Simulation summary

[GGA-PBEsol] Pd2CoNiO4 (space group #10): volume per atom = 10.3 Å³/atom
[EAM (force field)] CoPdNi (space group P3m1): volume per atom = 12.6 Å³/atom
[PET-OMAD-S (machine-learned potential)] Li2BiAsO6 (space group #83), under an applied pressure of 6 GPa: volume per atom = 10.7 Å³/atom
[GGA-PBE] W2MoSi6 (space group #12), (001)-plane biaxial strain: -3%: volume per atom = 13.0 Å³/atom
[GGA-PBEsol] Mg2SSe (space group Cm): volume per atom = 24.3 Å³/atom
[PW91] tin dioxide (space group #1): volume per atom = 26.6 Å³/atom; vs experiment: SnO2 (P42/mnm): volume = 11.92 Å³/atom (diffraction)
[r²SCAN+rVV10] Sb2Se2Te (space group R-3m), -2% biaxial strain in the (0001) plane: volume per atom = 28.4 Å³/atom; vs experiment: unstrained Sb2Se2Te (R3m): volume = 28.79 Å³/atom (diffraction)
[MACE-MPA-0 (machine-learned potential)] W2MoN3 (space group #71): volume per atom = 10.6 Å³/atom
[GGA-PBE] Co3Bi2S2 (space group C2/m): volume per atom = 18.4 Å³/atom
[SevenNet-0 (machine-learned potential)] TaWMoP3 (space group #146): volume per atom = 15.0 Å³/atom
[GGA-PBEsol] MnFe2Pd2Ni7 (space group P4mm), -1% biaxial strain in the (001) plane: volume per atom = 11.4 Å³/atom
[GFN1-xTB (tight binding)] Ge3C (space group P-3m1): volume per atom = 18.5 Å³/atom
[GGA-PBEsol] FeCo3Pt2 (space group P3m1): volume per atom = 12.4 Å³/atom
[DFT-LDA] BaSrOS (space group #123): volume per atom = 23.9 Å³/atom
[SevenNet-l3i5+D3(BJ) (machine-learned potential)] zinc metasilicate (space group #44), +1.2% [100] uniaxial strain: volume per atom = 8.9 Å³/atom; vs experiment: unstrained ZnSiO3 (C2/c): volume = 11.05 Å³/atom (diffraction)
[DFT-LDA] Ni2AgSn (space group #225), -3% [111] uniaxial strain: volume per atom = 13.6 Å³/atom